First-principles data

The (0001) surface of TaGe2 (P6222) (9.0 Å film) was studied in DFT-PBE (remark: doubtful: it includes the strain energy of another functional's geometry), where its surface energy equals 1.7 J/m².
Within SevenNet-l3i5 (machine-learned potential), half-Heusler TiPtGe is found to have a formation energy of -0.9 eV per atom.
Within PBE+D3(BJ), HfTaSe4 (No. 12) is found to have a lattice constant a of 13.65 Å, a lattice constant b of 3.559 Å, a lattice constant c of 6.196 Å, a density of 8.345 g/cm³, a mean distance to the nearest neighbour of 2.613 Å and a β of the conventional cell of 116.8 °.
the Ti2SO(010) surface (No. 44) (6.1 Å film) was studied in DFT-PBEsol, where its work function equals 3.6 eV.
Within DFT (LDA), the CoCu(11-20) surface (No. 187) (6.1 Å film) is found to have a work function of 4.7 eV.
In (P63/mmc) was studied in PW91, where its density of states within about 0.2 eV of the Fermi level equals 0.451 states/eV per atom and its mean Fermi velocity equals 10.46 10⁵ m/s.
SiGeN2O (Cc) was studied in HSE06@PBE, where its theoretical band gap equals 5.5 eV.
A neutral C interstitial in Si2CGe (P-4m2) (32-atom cell) was studied in DFT-PBE, where its density of states within about 0.4 eV of the Fermi level equals 0.195 states/eV per atom.
Within r2SCAN+D3(BJ)-ATM, the (10-10) surface of SnGe3 (P-3m1) (7.2 Å film, hydrogen-capped) (remark: doubtful: it includes the strain energy of another functional's geometry) is found to have a surface energy relative to the bulk and H2 molecules of 0.368 J/m².
The neutral Li interstitial (Li_{i}) in WS2 (tungsten disulphide) (No. 194) (24-atom cell, W-rich) was studied in PET-OMAD-S+D3(BJ) (machine-learned potential), where its formation energy equals -1.2 eV.
the MgSnCS(11-20) surface (No. 160) (3.8 Å film) was studied in DFT-HSE06, where its ionization potential equals 5.7 eV.
The neutral H interstitial (H_{i}) in LiGaSiO4 (No. 12) (28-atom cell, from the pure elements) was studied in DFT (LDA) (remark: doubtful: it includes the strain energy of another functional's geometry), where its formation energy equals 1.9 eV.
the K4ZnP2(11-20) surface (No. 166) (14.2 Å film) was studied in PW91 (remark: doubtful: it includes the strain energy of another functional's geometry), where its surface energy equals 0.3 J/m².
A (110)-cut slab of CoSi2 (cobalt disilicide) (about 10 Å thick, with Mo for the outermost Co) was studied in DFT-PBEsol, where its work function equals 4.9 eV.
A (11-20)-oriented surface of LiBiO3 (lithium bismuthate) (No. 167) (10.9 Å film) was studied in MACE-MPA-0 (machine-learned potential), where its surface energy equals 0.8 J/m².
Within DFT-PBEsol, the Mg3SSeTe(11-20) surface (No. 156) (10.6 Å film) is found to have an ionization potential of 5.6 eV.
Hf2Te2HF3 (No. 69) was studied in DFT-PBEsol (remark: doubtful: the gap is so narrow that the bands may be crossed or inverted), where its theoretical band gap equals 0.0 eV.
C substituting for N (site 3 of 5) in GaAl2B2N5 (R3m) (20% C) was studied in DFT-PBE (remark: doubtful), where its net spin moment of the cell equals 0.210 μB and its largest spin moment on one atom equals 0.100 μB.
Within DFT-PBEsol, F substituting for C in HfWC (P3m1) (1 in 9) is found to have a density of states within about 0.4 eV of the Fermi level of 0.475 states/eV per atom.
Within DFT (LDA), the (010) surface of PtGe2 (Pnnm) (12.4 Å film) is found to have a density of states within about 0.2 eV of the Fermi level of 0.443 states/eV per atom.
A neutral Si interstitial (Si_{i}) in alpha-trisilicon tetranitride (28-atom cell, Si-rich) was studied in DFT-PBEsol, where its formation energy equals 5.5 eV.
Within r2SCAN+rVV10, HfVSe4 (P2/m) is found to have a net magnetic moment of 0.2 μB per atom.
A neutral Se-on-Te antisite defect (SeTe) (next to 2 Bi and 1 Sc) in a sheet of BiScSeTe2 (20-atom cell, from the pure elements) was studied in DFT-PBEsol, where its formation energy equals -0.4 eV.
MgTa2O6 (Amm2) was studied in DFT-PBEsol, where its bulk modulus equals 60 GPa. As measured, MgTa2O6 (P42/mnm) has a bulk modulus of 205.8 GPa (powder, high-pressure synchrotron X-ray diffraction).